When ScGa2P2As in P-6m2 is calculated with PBE+D3(BJ), the crystallographic density D_x is 3.667 g/cm3, the mean distance to the closest neighbouring atom is 2.453 Å, the a-axis lattice constant is 4.237 Å, the c-axis lattice parameter is 9.358 Å and the mean distance between the gallium site and the 4 closest atoms is 2.496 Å.

When RuSi2 in Fm-3m is calculated with DFT-PBEsol, the crystallographic density D_x is 5.861 g/cm3, the mean distance to the closest neighbouring atom is 2.437 Å, the a-axis lattice constant is 5.627 Å and the mean distance between the ruthenium site and the 8 closest atoms is 2.437 Å.

We ran DFT-PBE on TaCrMoC3 in P3m1 and found that its crystallographic density D_x is 9.936 g/cm3, its mean distance to the closest neighbouring atom is 2.147 Å, its a-axis lattice constant is 3.095 Å, its c-axis lattice parameter is 7.350 Å and its mean distance between the chromium site and the 6 closest atoms is 2.107 Å.

As measured, SrNi2As2 (I4/mmm) has a = 4.148, c = 10.231 Å (ThCr2Si2-type collapsed tetragonal, single crystal, 300 K, single-crystal XRD). We ran DFT-PBE on SrNi2As2 in I4/mmm and found that its crystallographic density D_x is 6.459 g/cm3, its mean distance to the closest neighbouring atom is 2.564 Å and its a-axis lattice constant is 4.174 Å.